First-principles data

InAl₅ [C2/m, #12], +1.5% axial strain in the [001] direction | GGA-PBEsol | mean atomic volume: 17.7 A^3/atom
delafossite CuLaO₂ [R3̄m, #166] | optB88-vdW | mean atomic volume: 18.5 A^3/atom [experiment: volume 18.10 Å³/atom (diffraction)]
ordered Sn₀.₂₅Ge₀.₅₆₂₅Si₀.₁₈₇₅ [Cm, #8] | GGA-PBE | mean atomic volume: 26.0 A^3/atom
Au3In5Sn3Sb [Amm2] | LDA | mean atomic volume: 25.0 A^3/atom
ordered Mo₀.₅W₀.₅O₃ [P4mm, #99], -2.4% (001) biaxial strain | GGA-PBE | mean atomic volume: 14.4 A^3/atom
ZrTa₂Fe [P4/mmm, #123] | SevenNet-l3i5 (machine-learned potential) | mean atomic volume: 17.6 A^3/atom
FeCo₃PtNi₃ [P4̄m2, #115] | MACE-MPA-0 (machine-learned potential) | mean atomic volume: 11.7 A^3/atom
Cu₃Co [P4/mmm, #123] | vdW-DF-C09 | mean atomic volume: 11.2 A^3/atom
ordered Ga₀.₇₅Al₀.₂₅P₀.₅As₀.₅ [Amm2, #38] | PET-OMat-S+D3(BJ) (machine-learned potential) | mean atomic volume: 21.5 A^3/atom
NaMgHBr₂ [P2/m, #10] | SevenNet-0+D3(BJ) (machine-learned potential) | mean atomic volume: 20.2 A^3/atom
LaAgOTe [P3m1] | r2SCAN+D3(BJ)-ATM | mean atomic volume: 25.7 A^3/atom
MgF₂ [P6₂22, #180] | GGA-PBEsol | mean atomic volume: 21.9 A^3/atom [experiment: MgF2 (P42/mnm): volume 10.87 Å³/atom (diffraction)]
cubic perovskite LaAlO₃, +2% (001) biaxial strain | revPBE+D3(BJ) | mean atomic volume: 11.1 A^3/atom [experiment: unstrained LaAlO3 (Pm-3m): volume 11.11 Å³/atom (diffraction)]
Mg3MnO4 [Pm-3m] | rigid-ion Morse (force field) | mean atomic volume: 9.9 A^3/atom
BaCaO2 [R-3m] | PBE+D3(BJ) | mean atomic volume: 25.6 A^3/atom
Cs2TlBiBr6 [Fm-3m], -2.25% biaxial strain in the (001) plane | SevenNet-l3i5+D3(BJ) (machine-learned potential) | mean atomic volume: 40.4 A^3/atom